Compound & Space group & Case & Method & Remark & Result & measured \\
\hline
chalcopyrite copper gallium disulfide & - & Se substitutional on Ga (Se_Ga), 25% Se doping & HSE06 & - & theoretical largest gap near E_F 1.357 eV; theoretical E_gap (HOMO-LUMO) 0.000 eV & undoped CuGaS2 (chalcopyrite, I-42d): band gap 2.43 eV (direct) \\
ferric phosphate & P-1, triclinic & - & HSE12 & - & theoretical largest gap near E_F 4.936 eV; theoretical E_gap (HOMO-LUMO) 4.936 eV; highest spin moment of any atom 4.151 μ_B & FePO4 (Pnma): ordered moment 4.15 μB (for Fe, at 2 K, by neutron diffraction, on a powder) \\
Ga4GeSiO10 & P-1, triclinic & neutral H interstitial (H_i), 32-atom simulation cell & HSE06 & - & theoretical largest gap near E_F 4.454 eV; theoretical E_gap (HOMO-LUMO) 0.000 eV & - \\
Rb3PdF5 & P4/mbm, tetragonal & - & r²SCAN+D3(BJ)-ATM & - & theoretical largest gap near E_F 2.808 eV; theoretical E_gap (HOMO-LUMO) 2.808 eV & - \\
Pb8S5Se3 & Pmm2 & neutral H interstitial, 32-atom cell & r²SCAN+rVV10 & - & theoretical largest gap near E_F 0.474 eV; theoretical E_gap (HOMO-LUMO) 0.000 eV & - \\
Tl5F3Br2 & C2/m & Cl substituting for F (4-fold site), 1 in 9 & DSH & - & theoretical largest gap near E_F 3.467 eV; theoretical E_gap (HOMO-LUMO) 3.467 eV & - \\
Cu3TeS3F & R3m, rhombohedral & neutral Cu self-interstitial (Cu_i), 32-atom simulation cell & HSE06 & - & theoretical largest gap near E_F 0.287 eV; theoretical E_gap (HOMO-LUMO) 0.000 eV & - \\
B4PAsSb2 & Pmm2, orthorhombic & - & HSE06 & - & theoretical largest gap near E_F 0.889 eV; theoretical E_gap (HOMO-LUMO) 0.889 eV & - \\
monoclinic Rb2KYF6 & - & neutral K self-interstitial (K_i), 40-atom simulation cell & HSE06 & - & theoretical largest gap near E_F 8.123 eV; theoretical E_gap (HOMO-LUMO) 0.000 eV & - \\
beryllium hydride & I-42d, tetragonal & - & HSE06 & - & theoretical largest gap near E_F 5.854 eV; theoretical E_gap (HOMO-LUMO) 5.854 eV & - \\
HfSnTe4 & Cmc21, orthorhombic & - & HSE06+D3(BJ) & - & theoretical largest gap near E_F 0.430 eV; theoretical E_gap (HOMO-LUMO) 0.430 eV & - \\
TiS3 & P21/m & Te substituting for S (site 2 of 3), 1 in 24 & SCAN+rVV10 & - & theoretical largest gap near E_F 0.519 eV; theoretical E_gap (HOMO-LUMO) 0.519 eV & undoped TiS3 (P21/m): band gap 1.3 eV \\
Cd4Zn2S5Te & Cm & neutral Cd vacancy (site 2 of 4), 24-atom cell & r²SCANh & doubtful: a hybrid seldom loses a moment, so this one has probably kept a false state from its start & theoretical largest gap near E_F 1.851 eV; theoretical E_gap (HOMO-LUMO) 0.000 eV; total magnetic moment per cell 0.000 μ_B; highest spin moment of any atom 0.111 μ_B & - \\
ScCuSe2 & P2/m, monoclinic & - & r²SCANh+SOC & - & theoretical largest gap near E_F 0.941 eV; theoretical E_gap (HOMO-LUMO) 0.941 eV & - \\
Ga3Al2P2As3 & C2 & Fe substituting for Ga (next to 3 As and 1 P), 1 in 9 & DD-PBE0 & - & theoretical largest gap near E_F 0.970 eV; theoretical E_gap (HOMO-LUMO) 0.970 eV; total magnetic moment per cell 5 μ_B; highest spin moment of any atom 3.557 μ_B & - \\
magnesium aluminum oxide & Cmcm, orthorhombic & - & r²SCAN+D3(BJ)-ATM & - & theoretical largest gap near E_F 6.247 eV; theoretical E_gap (HOMO-LUMO) 6.247 eV & - \\
Ag2In2S3Te & C2, monoclinic & As substitutional on Te (As_Te), 20% As doping & mBJ & doubtful & theoretical largest gap near E_F 0.640 eV & - \\
MgZn7O8 & R3m, rhombohedral & - & HISS & - & theoretical largest gap near E_F 3.482 eV; theoretical E_gap (HOMO-LUMO) 3.482 eV & - \\
Cs2KInCl6 & Fm-3m, cubic & - & HSE06 & - & theoretical largest gap near E_F 5.051 eV; theoretical E_gap (HOMO-LUMO) 5.051 eV & - \\
Rb6Ag3Cr3Se2Cl16 & P1, triclinic & intermediate pair & r²SCAN & doubtful: the run may have ended in a false, metastable or unconverged electronic or spin state & theoretical largest gap near E_F 0.259 eV; theoretical E_gap (HOMO-LUMO) 0.259 eV & - \\
MgAg2TiSe4 & I-4 & neutral Se vacancy, 32-atom cell & PBE0 & - & theoretical largest gap near E_F 2.749 eV; theoretical E_gap (HOMO-LUMO) 2.749 eV & - \\
PbCd2Hg2Se5 & P1 & neutral Hg vacancy (site 2 of 2), 30-atom cell & B3PW91 & - & theoretical largest gap near E_F 1.203 eV & - \\
InMn2GaO6 & R3 & - & LDA & - & theoretical largest gap near E_F 0.680 eV; theoretical E_gap (HOMO-LUMO) 0.287 eV & - \\
4H-silicon carbide & - & Sn substitutional on C (Sn_C) (site 2 of 2), site fraction 1/36 & GW (G0W0 from r²SCAN) & - & theoretical largest gap near E_F 1.764 eV; theoretical E_gap (HOMO-LUMO) 1.764 eV & undoped SiC (4H, P63mc): band gap 3.2 eV (indirect) \\
Sc2C3N6 & C2/m, monoclinic & neutral vacant Sc site (Va_Sc), 33-atom simulation cell & r²SCAN & - & theoretical largest gap near E_F 1.736 eV; theoretical E_gap (HOMO-LUMO) 0.000 eV & - \\
In2GaAl3N6 & R3 & P substituting for N (site 2 of 4), 1 in 24 & DD-r²SCANH & - & theoretical largest gap near E_F 2.839 eV; theoretical E_gap (HOMO-LUMO) 2.839 eV & - \\
high-pressure clinoenstatite (MgSiO3) & C2/c & H substituting for O (4-fold site), 1 in 24 & r²SCAN & doubtful: the cell isn't fully relaxed & theoretical largest gap near E_F 3.497 eV; theoretical E_gap (HOMO-LUMO) 1.766 eV & undoped MgSiO3 (enstatite, Pbca): band gap 8.8 eV (300 K, normal-incidence specular reflectance) \\
ZrSnS3Se & Cm & neutral S vacancy (site 3 of 3), 36-atom cell & r²SCAN+D3(BJ) & - & theoretical largest gap near E_F 0.323 eV; theoretical E_gap (HOMO-LUMO) 0.000 eV & - \\
sodalite-type tetracalcium trialuminate & - & - & HSE06 & - & theoretical largest gap near E_F 5.559 eV; theoretical E_gap (HOMO-LUMO) 5.559 eV & - \\
CdC4N2H4Cl2 & C2/m, monoclinic & Br substitutional on Cl (Br_Cl), site fraction 1/4 & HSE06 & - & theoretical largest gap near E_F 3.777 eV; theoretical E_gap (HOMO-LUMO) 3.777 eV & - \\
In3Ga3AlSb7 & P1, triclinic & - & r²SCAN & - & theoretical largest gap near E_F 0.334 eV; theoretical E_gap (HOMO-LUMO) 0.334 eV & - \\
LiTlPb2O6 & R3, rhombohedral & In substitutional on Pb (In_Pb) (site 2 of 2), site fraction 1/8 & M11 & doubtful: the run may have ended in a false, metastable or unconverged electronic or spin state & theoretical largest gap near E_F 1.655 eV; theoretical E_gap (HOMO-LUMO) 0.000 eV; highest spin moment of any atom 0.226 μ_B & - \\